Computed values

## wurtzite ZnS [P63mc], +2.25% shear strain between [1-100] and [0001]
hybrid DFT (HSE06) results
remark: without LO-TO splitting
top zone-centre optical mode: 334 cm^-1
experiment: unstrained ZnS (F-43m): highest zone-centre phonon = 276.9 cm⁻¹ (inelastic neutron scattering at room temperature)

## BaLaNO [R3m], (10-10) in-plane biaxial strain of +1%
MACE-MPA-0 (machine-learned potential) results
remark: without LO-TO splitting
top zone-centre optical mode: 407 cm^-1

## KS [P6_3/mmc]
optPBE-vdW results
remark: without LO-TO splitting
top zone-centre optical mode: 419 cm^-1

## Na2TiO3 [Imm2]
PET-MAD-S 1.6 (machine-learned potential) results
remark: without LO-TO splitting
top zone-centre optical mode: 776 cm^-1

## MgCu5 [Cmmm], keeping the MgNi5 lattice
DFT (r2SCAN) results
remark: without LO-TO splitting
top zone-centre optical mode: 365 cm^-1

## Ca3Cd2Cu2As4 [P-3m1], keeping the Ca3Mg2Cu2As4 lattice
hybrid DFT (HSE06) results
remark: without LO-TO splitting
top zone-centre optical mode: 246 cm^-1

## PtGaSi [F-43m]
DFT (PBEsol) results
remark: without LO-TO splitting
top zone-centre optical mode: 235 cm^-1

## Cd2La2Sb2N [I4/mmm]
DFT (PBEsol) results
remark: without LO-TO splitting
top zone-centre optical mode: 437 cm^-1